DFT results

Cd₃SeTe₂ (Imm2), (010) surface, 6.9 Å film
functional: HSE06@PBE
computed min. direct gap: 2.158 eV

WMoS₃Te (Pmn2₁)
functional: DFT (LDA)
computed min. direct gap: 1.193 eV

Sb₂SeTe₂ (R3m), 2D sheet, 2 layers
functional: PBE+D3(BJ)
computed min. direct gap: 0.396 eV
measured: bulk Sb2SeTe2 (alloy, R-3m): band gap = 0.38 eV (4.2 K, infrared transmission)

AgPS₃ (C2/m), (110) surface, 22.6 Å film
functional: DFT-PBE
computed min. direct gap: 1.499 eV